First-principles data

At the r2SCAN level, ReBe12 [I4/mmm] shows a cell volume per atom of 8.2 A^3/atom. According to r2SCAN, RbCuS4 [C2/c] has a calculated band gap Eg of 1.32 eV. At the HSE06 level, TlIn(BO3)2 [R-3] shows a calculated smallest direct gap of 3.89 eV, a density ρ of 6.63 g/cc and an energy relative to competing phases of -1 meV/atom. According to r2SCAN+rVV10 with independent particles and HSE06's gap, at long wavelengths, AgYBaTe3 [Cmcm, orthorhombic] has an independent-particle birefringence Δn in the long-wavelength limit of 0.061 and a n(0) (IPA) of 2.81. At the HSE06 level, TiGeO4 [P2_12_12, orthorhombic] shows a calculated smallest direct gap of 3.95 eV. According to optB86b-vdW, SnCaI4 [Pmma, orthorhombic] has a cell volume per atom of 40.8 A^3/atom. According to PBEsol, Sn2Ru2Sr [I4/mmm, tetragonal] has a density ρ of 7.82 g/cc and an electronic DOS g(EF) of 0.42 per eV per atom. According to r2SCAN, Ba3Ni4P4H2 [I4/mmm] has a cell volume per atom of 18.9 A^3/atom. At the r2SCAN level, HfKCsCl6 [P2_1/m, monoclinic] shows a calculated band gap Eg of 4.56 eV. According to r2SCAN, Li4Ca3C5O15 [R32, rhombohedral] has a formation energy per atom of -2.20 eV atom⁻¹. According to PBE, PbCd2Zr [P4/mmm, tetragonal] has a formation energy per atom of -0.10 eV atom⁻¹. At the r2SCAN+rVV10 level, Be6Li6K8GeF30 [Pm-3, cubic] shows a density ρ of 2.16 g/cc, an energy relative to competing phases of 23 meV/atom and a cohesive energy of the solid of 4.68 eV atom⁻¹. At the r2SCAN level, RbSn2P3O12 [R-3c, rhombohedral] shows a formation energy per atom of -2.28 eV atom⁻¹. According to r2SCAN, Ca2NaN [R-3m, rhombohedral] has a density ρ of 1.80 g/cc, an energy relative to competing phases of 13 meV/atom, a cohesive energy of the solid of 3.17 eV atom⁻¹ and an electronic DOS g(EF) of 0.31 per eV per atom. At the r2SCAN+rVV10 level, BaCs4I6 [I4/mmm, tetragonal] shows a formation energy per atom of -1.83 eV atom⁻¹. At the r2SCAN+rVV10 level, β-SeO2 shows a formation energy per atom of -0.75 eV atom⁻¹. When SeO2 (P42/mbc) is measured, the formation enthalpy is -236.1 kJ/mol (298 K). According to r2SCAN+D4, NbTe4I [C2/c, monoclinic] has a DOS effective mass of electrons mde of 2.29 m_0, a minimum interband spacing to the next-higher band over near-edge electron states of 0.57 eV, a smallest principal value of the conduction-band effective mass tensor of 0.36 m_0, an electron effective mass in the heaviest direction of 2.26 m_0, a CB to CB+1 separation ΔE at the CBM k-point of 1.19 eV and a DOS effective mass md* for holes of 1.12 m_0. According to HSE06, Hf3N4 [R-3m, rhombohedral] has a calculated band gap Eg of 1.97 eV. In the lab, Hf3N4 (I-43d) shows a band gap of 2.05 eV (soft X-ray absorption and emission spectroscopy). At the a learned potential, which relaxed it where DFT didn't level, PbSr3BaO6 [R-3c, rhombohedral] shows a MLIP-relaxed volume of 16.26 A^3/atom, a formation energy (MLIP relaxation, no DFT) of -2.491 eV atom⁻¹ and an E_hull (ML potential only, no DFT relaxation) of 93 meV/atom. According to r2SCAN, LuZrTc4 [F-43m] has a total magnetic moment per atom of 0.00 μB/atom. At the r2SCAN level, Zn2Nb7Y [P4/mmm, tetragonal] shows a phonon-limited resistivity at 300 K along the most conductive direction (r2SCAN) of 54.38 uOhm cm, a resistivity ratio of the least conductive to the most conductive direction at the r2SCAN level of 4.3, an electrical resistivity due to phonon scattering at 77 K, calculated with Ziman's formula and the r2SCAN functional of 13.85 uOhm cm, a temperature coefficient of the phonon-limited resistivity at 300 K in r2SCAN of 0.351 % per K, a τ_Drude (300 K, r2SCAN) of 2.9 fs and a Drude plasma frequency calculated with r2SCAN of 4.84 eV. According to phonons alone in PBEsol, at 300 K, CuCaN [P4/mmm, tetragonal] has a 300 K mean free path of conduction electrons of 6.0 nm. According to r2SCAN, BiTeO3F [P2_1, monoclinic] has a high-frequency dielectric constant ε∞ of 4.45. At the HSE06 level, NaSbP2Se6 [P21] shows a calculated band gap Eg of 2.45 eV.